orthorhombic calcium indium sulfide (CaIn2S4) [Cmcm]
functional: r2SCAN meta-GGA
V/N: 21.7 Å^3/atom
observed: CaIn2S4 (Fd-3m): volume 22.33 Å³/atom (diffraction)

CsSn4O8 [I4/m]
functional: r2SCAN meta-GGA
V/N: 14.7 Å^3/atom

orthorhombic CdPSbSr2 [Cmc21]
functional: r²SCAN+rVV10
V/N: 30.0 Å^3/atom

triclinic potassium cobalt neptunium nitride (KCoNpN3) [P-1]
functional: r2SCAN meta-GGA
V/N: 16.9 Å^3/atom

cubic europium palladium boride (EuPd3B) [Pm-3m]
functional: r2SCAN meta-GGA
V/N: 16.3 Å^3/atom
observed: volume 14.78 Å³/atom (diffraction)

triclinic C15H17N3O2S [P-1]
functional: r²SCAN+rVV10
V/N: 9.1 Å^3/atom

tetragonal Mg-Zr-Al compound MgZr2Al2 [P4/mbm]
functional: r2SCAN meta-GGA
V/N: 20.2 Å^3/atom

triclinic C12H13Cl3N4O [P-1]
functional: r²SCAN+rVV10
V/N: 10.6 Å^3/atom

Ta3Fe [P21/m]
functional: r2SCAN meta-GGA
V/N: 16.4 Å^3/atom

Sr2Zn6In [P-3m1]
functional: r2SCAN meta-GGA
V/N: 21.1 Å^3/atom

tetragonal Mn-Co-Ir-Al compound Mn2Co3IrAl2 [P-4m2]
functional: r2SCAN meta-GGA
V/N: 12.0 Å^3/atom

Sc8C2O [C2/m]
functional: r2SCAN meta-GGA
V/N: 18.2 Å^3/atom

KYMgSe3 [Cmcm]
functional: r²SCAN+rVV10
V/N: 28.1 Å^3/atom

orthorhombic cesium strontium plutonium chloride (Cs2SrPuCl6) [Pmmn]
functional: r²SCAN+U
V/N: 36.5 Å^3/atom

orthorhombic CuGa2O10Se3 [Pmna]
functional: r2SCAN meta-GGA
V/N: 13.2 Å^3/atom
observed: volume 13.09 Å³/atom (173 K, diffraction)

K3NbTe2S2 [Fmm2]
functional: r²SCAN+rVV10
V/N: 34.0 Å^3/atom

tetragonal Nb-Mo-Sn compound Nb2MoSn [P42/mmc]
functional: r2SCAN meta-GGA
V/N: 17.8 Å^3/atom

orthorhombic Y-Cu-Zn compound Y3Cu9Zn2 [Immm]
functional: r2SCAN meta-GGA
V/N: 15.8 Å^3/atom

triclinic Ba-Ca compound Ba13Ca2 [P-1]
functional: r2SCAN meta-GGA
V/N: 63.1 Å^3/atom

Ba3GdRe2O9 [P63/mmc]
functional: r2SCAN meta-GGA
V/N: 14.9 Å^3/atom

orthorhombic barium silver telluride (Ba4AgTe3) [Pmmm]
functional: r²SCAN+rVV10
V/N: 42.4 Å^3/atom

monoclinic BrIn2S [C2/m]
functional: r²SCAN+rVV10
V/N: 29.4 Å^3/atom

tetragonal La-Ni-Rh-Sn compound La2NiRh4Sn3 [P-4m2]
functional: r2SCAN meta-GGA
V/N: 20.7 Å^3/atom

monoclinic thallium yttrium scandium telluride (Tl3YSc2Te6) [C2/m]
functional: r²SCAN+rVV10
V/N: 32.1 Å^3/atom